Computed values

Co2Zn11 in I-43m; r²SCAN; K$_0$: 114 GPa
Bi1 O6 Pt1 Te1 in P$\bar{3}$1c, #163; r²SCAN; K$_0$: 139 GPa
Ge1 Hg1 S1 in Pmmn, #59; r2SCAN+rVV10; K$_0$: 26 GPa
murchisite (Cr$_5$S$_6$); r²SCAN; K$_0$: 82 GPa
Ba5 N5 V1 in C2/m, #12; r2SCAN+rVV10; K$_0$: 32 GPa
Rh3 Sc1 Si2 in Imma, #74; r²SCAN; K$_0$: 179 GPa
Bi1 In1 Mg4 in P4/mmm, #123; r²SCAN; K$_0$: 40 GPa
B1 Ni2 Rh4 Sc2 in I4/mmm, #139; r²SCAN; K$_0$: 198 GPa
ScAl$_3$ (scandium trialuminide) in P6$_3$/mmc, #194; r²SCAN; K$_0$: 92 GPa [measured: ScAl3 (L12 ordered cubic, Pm-3m): bulk modulus = 91.5 GPa (298 K)]
YCu2In in P63/mmc; r²SCAN; K$_0$: 92 GPa
BaAl2P2 in P21/m; r²SCAN; K$_0$: 54 GPa
F2 S1 Sn2 in C2/m, #12; r2SCAN+rVV10; K$_0$: 23 GPa
Ag1 Mn1 O1 Te1 in P4/nmm, #129; r²SCAN; K$_0$: 68 GPa
F3 O1 W1 in P2$_1$2$_1$2$_1$, #19; r2SCAN+U; K$_0$: 37 GPa
Mo5 V3 in P4/mmm, #123; r²SCAN; K$_0$: 247 GPa
MnPO$_4$ (manganese(III) phosphate) in C2/c, #15; r2SCAN+U; K$_0$: 90 GPa
ScNb3Mn8 in Cm; r²SCAN; K$_0$: 93 GPa
Ag1 Au2 Ga1 Sc4 in R$\bar{3}$m, #166; r²SCAN; K$_0$: 101 GPa
Pt1 Sc1 Sr1 in P4/nmm, #129; r²SCAN; K$_0$: 42 GPa
Al2 Li1 Pt1 in Fm$\bar{3}$m, #225; r²SCAN; K$_0$: 137 GPa
C6H10N4O8S2Zn in P-1; r2SCAN+rVV10; K$_0$: 33 GPa
Au1 Pd1 Pt1 Zr1 in I$\bar{4}$m2, #119; r²SCAN; K$_0$: 195 GPa
Ca1 Co3 Si7 in R$\bar{3}$c, #167; r²SCAN; K$_0$: 153 GPa
Ga2 Pd1 Sr2 Zn1 in Ibam, #72; r²SCAN; K$_0$: 41 GPa
N1 Pd1 Ti6 in P$\bar{1}$, #2; r²SCAN; K$_0$: 138 GPa
AsO2 in P-1; r2SCAN+rVV10; K$_0$: 35 GPa
ZrNbTe3 in C2/m; r2SCAN+rVV10; K$_0$: 80 GPa
C1 Fe2 In1 Mn1 in C2/m, #12; r²SCAN; K$_0$: 138 GPa
K4TlCl5 in I4/m; r2SCAN+rVV10; K$_0$: 22 GPa
Al1 Cu1 Pd1 Zr1 in P$\bar{6}$m2, #187; r²SCAN; K$_0$: 147 GPa
Al2 Ga5 Mg4 in P2/m, #10; r²SCAN; K$_0$: 59 GPa
BaCuO$_2$ (barium cuprate) in P3$_1$21, #152; r²SCAN; K$_0$: 88 GPa [measured: BaCuO2 (Im-3m): bulk modulus = 114 GPa]